Computed values

ordered Si2.5Ge0.5N4 [Cc] by PET-MAD-S 1.6 (machine-learned potential) → V/N 10.7 Å^3/atom
hübnerite (manganese tungstate), +3% biaxial strain in the (100) plane by SevenNet-0 (machine-learned potential) → V/N 12.5 Å^3/atom; vs experiment: unstrained MnWO4 (P2/c): volume 11.58 Å³/atom (diffraction)
Au2Pb [Fd-3m], +2.4% biaxial strain in the (110) plane by SevenNet-0 (machine-learned potential) → V/N 22.6 Å^3/atom; vs experiment: unstrained Au2Pb (Fd-3m): volume 20.75 Å³/atom (diffraction)
K6O7Si2 [P2_1/c], +1.5% biaxial strain in the (100) plane by CHGNet 0.3.0+D3(BJ) (machine-learned potential) → V/N 17.3 Å^3/atom; vs experiment: unstrained K6O7Si2 (P21/c): volume 17.05 Å³/atom (diffraction)
Si3CO8 [C2], +1.5% biaxial strain in the (001) plane by GGA-PBEsol → V/N 12.0 Å^3/atom
alpha-Zr [P63/mmc], -1% uniaxial strain along [11-20] by EAM (force field) → V/N 23.3 Å^3/atom; vs experiment: unstrained Zr (P63/mmc): volume 23.28 Å³/atom (diffraction)
Ga2NP [P-4m2] by GGA-PBE → V/N 16.0 Å^3/atom
CoFeO2 [P4/mmm], -0.75% biaxial strain in the (001) plane by GGA-PBEsol (remark: not the ground state) → V/N 9.3 Å^3/atom
barium aluminum tantalate [P4/mmm] by GGA-PBEsol → V/N 12.8 Å^3/atom
In3P2Sb [I-4m2] by MACE-MPA-0 (machine-learned potential) → V/N 29.6 Å^3/atom
Hf2N5Ti2V [C2/m], +2% biaxial strain in the (001) plane by GGA-PBEsol → V/N 10.4 Å^3/atom
C2TaW [P4/mmm], -0.75% biaxial strain in the (001) plane by GGA-PBEsol → V/N 10.5 Å^3/atom
Rb2Ca2AsSb [P4mm], +1% biaxial strain in the (001) plane by PBEsol+D3(BJ) → V/N 35.1 Å^3/atom
TiZr2 [P6_3/mmc] by r²SCAN (remark: doubtful) → V/N 22.2 Å^3/atom
Hg2Te3Zn [C2], +1% uniaxial strain along [001] by PET-OMat-S (machine-learned potential) → V/N 31.9 Å^3/atom
Nb3P [I-42m], at 20 GPa by GGA-PBEsol → V/N 14.8 Å^3/atom